[GGA-PBEsol] PtRh in I41/amd: volume = 14.3 Å³ per atom
[GGA-PBE] ordered ZnSe0.25S0.75 in P-43m: volume = 20.9 Å³ per atom
[MS2] Zr2N2S in P-3m1, at 8 GPa: volume = 13.9 Å³ per atom; vs measured: Zr2N2S (P-3m1) at ambient pressure: volume = 14.43 Å³/atom (diffraction)
[GGA-PBEsol] half-Heusler TiNiSi, at 10 GPa: volume = 13.3 Å³ per atom; vs measured: TiNiSi (Pnma) at ambient pressure: volume = 13.19 Å³/atom (diffraction)
[GGA-PBEsol] SrAl4 in I4/mmm: volume = 21.8 Å³ per atom
[PET-OMAD-S (machine-learned potential)] TiHfCN in P4/mmm: volume = 10.7 Å³ per atom
[MACE-MPA-0+D3(BJ) (machine-learned potential)] orthorhombic SiS2 in Ibam, +2.4% uniaxial strain along [100]: volume = 24.4 Å³ per atom; vs measured: unstrained SiS2 (Ibam): volume = 24.65 Å³/atom (diffraction)
[PET-OMat-S (machine-learned potential)] C54 TiSi2 in Fddd: volume = 14.1 Å³ per atom; vs measured: volume = 14.14 Å³/atom (diffraction)
[WC] LiZnN in F-43m: volume = 9.6 Å³ per atom; vs measured: volume = 9.67 Å³/atom (diffraction)
[PET-OMat-S+D3(BJ) (machine-learned potential)] ordered Mg0.75Hg0.25Se in P-43m: volume = 26.7 Å³ per atom
[GGA-PBEsol] zinc-blende ZnTe, at 3 GPa: volume = 26.5 Å³ per atom; vs measured: ZnTe (F-43m) at ambient pressure: volume = 28.08 Å³/atom (diffraction)
[rVV10] w-BN in P63mc: volume = 6.0 Å³ per atom; vs measured: BN (F-43m): volume = 5.91 Å³/atom (diffraction)
[PET-OMAD-S (machine-learned potential)] L12 ZrIr3 in Pm-3m: volume = 15.2 Å³ per atom; vs measured: volume = 15.33 Å³/atom (diffraction)
[GGA-PBEsol] SrGaGeH in P3m1: volume = 18.6 Å³ per atom
[LAK] W in Im-3m: volume = 16.5 Å³ per atom; vs measured: volume = 15.85 Å³/atom (298 K, diffraction)
[GGA-PBEsol] AlNbC2 in R-3m: volume = 10.3 Å³ per atom
[r2SCAN+rVV10] 2H-SiC in P63mc, -0.5% (10-10) biaxial strain: volume = 10.2 Å³ per atom; vs measured: unstrained SiC (P63mc): volume = 10.34 Å³/atom (diffraction)
[GFN1-xTB (tight binding)] wurtzite GaN in P63mc: volume = 13.0 Å³ per atom; vs measured: volume = 11.52 Å³/atom (diffraction)
[r²SCAN] AuAg2In in P-3m1: volume = 18.9 Å³ per atom
[GGA-PBEsol] TaMoN2 in P63/mmc: volume = 10.2 Å³ per atom
[GGA-PBEsol] Zr2TiC3 in I4/mmm: volume = 11.9 Å³ per atom
[TPSS] wurtzite AlN in P63mc, [11-20] axis strained uniaxially by -0.75%: volume = 10.5 Å³ per atom; vs measured: unstrained AlN (P63mc): volume = 10.43 Å³/atom (diffraction)
[GGA-PBEsol] Li2Zn2PN in P-4m2: volume = 12.4 Å³ per atom
[GGA-PBE] AgAl4 in I4/mmm: volume = 16.6 Å³ per atom